Q: What does DFT-PBEsol give for AlGa3N4 (P-43m)?
A: The lattice constant a is 4.466 Å.

Task: estimate the DFT-HSE06 result for a sheet of WSSe (P-3m1) (4L).
Answer: computed bandgap energy 1.36 eV
As measured, WSSe (P3m1) has an optical gap of 1.89 eV (film, 1 layer, 4 K, reflectance contrast and photoluminescence).

Task: estimate the DFT-r2SCAN result for the neutral point defect V(O) (site 6 of 6) in TaZrHf2O8 (Amm2) (24-site supercell, all Δμ = 0 relative to the elemental phases) (remark: doubtful: it includes the strain energy of another functional's geometry).
Answer: formation energy E_f 5.03 eV

Task: estimate the PBE+D3 result for Sn2GeC3N8 (Pm) (remark: doubtful: it includes the strain energy of another functional's geometry).
Answer: formation enthalpy 0.72 eV atom⁻¹